First-principles data

Calculations on the (11-20) surface of InAl3PAs3 (P3m1) (10.1 Å film) with r2SCAN+D3(BJ) yield an ionization potential of 5.5 eV.
Calculations on the (101) face of tetragonal Tl2SeBr6 (#87) (5.9 Å film) with DFT-PBEsol yield an ionization potential of 6.6 eV.
Calculations on a sheet of GeS (P3m1) (1 layer) with DFT-HSE06 (remark: doubtful) yield an ionization potential of 7.1 eV. Measurements on GeS (orthorhombic (GeS-type, Pnma)) find an ionisation energy of 5.7 eV (photoemission).
With DFT-HSE06, we obtain for neutral chromium on the lithium site (Cr_Li) in a sheet of LiCrBr4 (36-atom cell) (remark: doubtful) an ionization potential of 6.5 eV.
Calculations on the (001) face of monoclinic CaTl2Br4 (#12) (15.8 Å film) with DFT (LDA) yield an ionization potential of 6.3 eV.
With DFT-HSE06, we obtain for the (11-20) face of rhombohedral Pb2CdSnTe4 (#160) (6.7 Å film) an ionization potential of 4.9 eV.
Calculations on the (001) face of orthorhombic Ba5Sb4 (#64) (9.0 Å film) with DFT-PBEsol yield an ionization potential of 2.7 eV.
With DFT-r2SCAN, we obtain for a neutral S-on-Bi antisite (3-fold site) in a sheet of Bi2Sb2S3Se3 (30-atom cell) (remark: doubtful) an ionization potential of 5.8 eV.